Simulation summary

| compound | space group | case | functional | remark | result | expt. |
|---|---|---|---|---|---|---|
| ScFeGe | I4/mmm | Zn substituting for Ge, 1 in 10 | DFT-r2SCAN | doubtful: it relaxed to a cell whose proportions differ from the given one's by over 8% | ΔE_sub 1.49 eV | - |
| Ti2Pt2GaSb | I-42d | - | DFT-r2SCAN | - | computed minimum direct band gap 0.925 eV | - |
| SrPbCdO2Cl2 | Cm | neutral vacancy on the Sr sublattice (V_Sr), 28-atom cell, from the pure elements | MACE-MPA-0 (machine-learned potential) | - | ΔEf 6.82 eV | - |
| chalcopyrite ZnSnAs2 | - | Pt incorporated on the Sn sublattice (Pt_Sn), 1 in 8 | DFT (LDA) | doubtful: it includes the strain energy of another functional's geometry | ΔE_sub 0.88 eV | - |
| Nb5AlSn2 | C2/c | Hf incorporated on the Nb sublattice (Hf_Nb) (15-fold site), 1 in 20 | DFT-r2SCAN | doubtful: the cells may differ in a second way, such as a distortion that only some of them made, so their differences needn't come from the stated change | cell parameter a 11.92 Å; lattice parameter b 10.71 Å; c-axis lattice parameter 5.197 Å | - |
| VPtS4 | C2/m | - | rVV10 | - | formation energy from the elements -0.69 eV atom⁻¹ | - |
| Ti3Nb2 | I4/mmm | - | DFT-PBEsol | - | c33 194.4 GPa; c44 15.18 GPa; Poisson's ratio (Voigt–Reuss–Hill average) 0.415; polycrystalline longitudinal elastic wave velocity vl 5.120 km/s; polycrystalline shear wave velocity 1.954 km/s; θD from elastic constants 257.6 K | Ti0.6Nb0.4 (alloy, Im-3m): Debye temperature = 224 K (calorimetric, read from smoothed curve through measured data, low-temperature specific heat) |
| Na2LaSbTe4 | P2/m | neutral La-on-Sb antisite, 32-atom cell | DFT-PBEsol | - | computed largest eigenvalue gap in the neighborhood of the Fermi level 1.413 eV; computed highest occupied to lowest unoccupied eigenvalue gap 1.413 eV | - |
| TiTaW2 | F-43m | - | MACE-MPA-0 (machine-learned potential) | - | V/N 16.6 Å³ per atom | - |
| In2AlN3 | P63mc | neutral Al-on-In antisite (site 1 of 2), 48-atom cell, from the pure elements | DFT-r2SCAN | - | ΔEf -3.04 eV | - |
| (110) Ta5W3 surface | P4/mmm | 4.6 Å film | optB88-vdW | doubtful | electronic DOS in a window of about ±0.2 eV centered on the Fermi energy 1.087 states/eV per atom | - |
| Ca5InGa2 | I4/mcm | - | PET-MAD-S 1.6 (machine-learned potential) | - | modulus of rigidity (Hill average) 16.27 GPa; E_Hill 41.38 GPa; c11 45.87 GPa; c12 23.16 GPa; c13 23.86 GPa; c33 39.07 GPa | - |
| D019 Fe3Ge | P6_3/mmc | - | WC | - | electronic DOS in a window of about ±0.4 eV centered on the Fermi energy 0.739 states/eV per atom; spin polarisation in the vicinity of the Fermi level -23.61 %; largest atomic spin magnetic moment 2.289 Bohr magnetons | ordered moment = 2 μB (hexagonal kagome, Mn3Sn type, for Fe) |
| NpCu2Ge2 | I4/mmm | - | DFT-HSE06 | - | electronic DOS in a window of about ±0.2 eV centered on the Fermi energy 0.494 states/eV per atom; spin polarisation in the vicinity of the Fermi level 67.52 %; largest atomic spin magnetic moment 3.561 Bohr magnetons | ordered moment = 1.2 μB (ThCr2Si2 type, for Np) |
| GdCuOSe | P4/nmm | As incorporated on the Se sublattice (As_Se), 1 in 8 | DFT-PBEsol | doubtful | total magnetic moment per cell 55.67 Bohr magnetons; largest atomic spin magnetic moment 6.830 Bohr magnetons | - |
| MoSi3C4 | P1 | neutral C vacancy (site 1 of 4), 32-atom cell | DFT-r2SCAN | doubtful: the cells may differ in a second way, such as a distortion that only some of them made, so their differences needn't come from the stated change | maximum host-atom displacement 0.335 Å | - |
| (001) KGeTe3 surface | P-1 | 19.6 Å film | N12 | - | electron affinity χ 3.16 eV | - |
| La2AsTe | P4/mmm | - | MACE-MPA-0 (machine-learned potential) | - | bulk modulus 60 GPa | - |
| Ba2SrBr6 | P31m | neutral native Ba interstitial (Ba_i), 27-atom cell, from the pure elements | DFT-r2SCAN | doubtful | ΔEf 2.41 eV | - |
| Ag6AsPSe8 | Pm | - | PET-MAD-S 1.6 (machine-learned potential) | - | bulk modulus 40 GPa | - |
| (110) Ca2PdAu surface | Fm-3m | 12.5 Å film | r2SCAN+SOC | - | E_vac − EF 2.82 eV | - |
| CaY2ZrP4 | P2/m | Nb incorporated on the Zr sublattice (Nb_Zr), 1 in 4 | DFT-HSE06 | doubtful: it includes the strain energy of another functional's geometry | ΔE_sub 1.93 eV | - |
| MgLaIrGe2 | I-4m2 | - | DFT-PBEsol | - | minimum optical phonon frequency ω_min at the Γ point (imaginary modes negative) 91.96 1/cm | - |
| Ba2IrZnO6 | Fm-3m | F incorporated on the O sublattice (F_O), 1 in 18 | r2SCAN+D3(BJ)-ATM | not the ground state | computed largest eigenvalue gap in the neighborhood of the Fermi level 0.443 eV; computed highest occupied to lowest unoccupied eigenvalue gap 0.000 eV | - |